First-principles data

V₄AlSe₈ (F4̄3m), neutral Alᵢ, calculated in a cell of 26 atoms; DFT-r2SCAN (remark: doubtful); maximum local spin moment 2.284 μ_B
(010) Fe₂Nb₂O₇ surface (C2/m), 8.1 Å thick layer; DFT-HSE06; maximum local spin moment 3.646 μ_B
thiospinel Sc₂MnS₄; DFT-r2SCAN (remark: not the ground state); maximum local spin moment 4.366 μ_B [observed: ordered moment = 5.27 μB (cubic spinel, single crystal, for Mn, 1.38 K, single-crystal neutron diffraction refinement)]
LaHCl₂ (P6₃/mmc), neutral V_{La}, calculated in a cell of 32 atoms; r2SCAN+D3(BJ) (remark: doubtful); maximum local spin moment 0.487 μ_B
Rb12Zn6PTe11 (P1); r2SCAN+D3(BJ); maximum local spin moment 0.461 μ_B
Sr₂Fe₃O₃S₂ (Pbam); HSE03; maximum local spin moment 3.449 μ_B [observed: ordered moment = 3.6 μB (for Fe, 2 K, neutron powder diffraction)]
Zr2FePtSb2 (I-42d), neutral Fe-on-Pt antisite, 24-atom cell; DFT-PBEsol; maximum local spin moment 0.842 μ_B
(001) NaMoF₆ surface (Fm3̄m), 4.2 Å thick layer; DFT-r2SCAN; maximum local spin moment 0.849 μ_B
Li₂MgRuO₄ (P2/m); DFT (LDA) (remark: doubtful: differences from other cells or methods may come from unequal k-meshes, smearings or other settings); maximum local spin moment 1.371 μ_B
CoFCl (P21/m); DFT-HSE06; maximum local spin moment 2.687 μ_B
(010) MnZnF₄ surface (P2₁/c), 9.6 Å thick layer; DFT-r2SCAN (remark: not the ground state); maximum local spin moment 4.624 μ_B
V₂Pt₃S₃Se₇, sheet; DFT-PBEsol (remark: doubtful: it relaxed to a cell whose proportions differ from the given one's by over 8%); maximum local spin moment 0.980 μ_B
HoCsSe2 (R-3m); DFT-HSE06; maximum local spin moment 3.950 μ_B
(010) PbCl2-type EuCl₂ surface, 8.8 Å thick layer; DFT-HSE06; maximum local spin moment 6.931 μ_B
TaMoCo₅Al (Amm2), neutral Co_{Mo}, calculated in a cell of 32 atoms; r2SCAN+rVV10 (remark: doubtful); maximum local spin moment 2.025 μ_B
(110) Cs₂LiFeCl₆ surface (Fm3̄m), 10.6 Å thick layer; DFT-PBEsol (remark: not the ground state); maximum local spin moment 3.858 μ_B
(101̄0) beta1-K₂UF₆ surface, 11.3 Å thick layer; DFT-HSE06; maximum local spin moment 1.679 μ_B
UPS (P4/nmm), (100) surface, 9.3 Å film; HISS; maximum local spin moment 2.427 μ_B
(001) ZnVO₃ surface (P1̄), 10.0 Å thick layer; DFT-r2SCAN; maximum local spin moment 0.816 μ_B
Cs₂NaTiF₆ (Fm3̄m); DFT-HSE06; maximum local spin moment 0.905 μ_B
(101̄0) CsNiI₃ surface (P6₃/mmc), 13.7 Å thick layer; HSEsol (remark: not the ground state); maximum local spin moment 1.545 μ_B
CaCrO₃, (001) film, roughly 8 angstroms thick; DFT-HSE06 (remark: not the ground state); maximum local spin moment 1.864 μ_B
PaCl4, (001) film, about 8 Å thick, with F for the outermost Cl; DFT-PBEsol; maximum local spin moment 0.795 μ_B
Sr2FeTaO6 (Fm-3m); r2SCAN+rVV10 (remark: not the ground state); maximum local spin moment 4.072 μ_B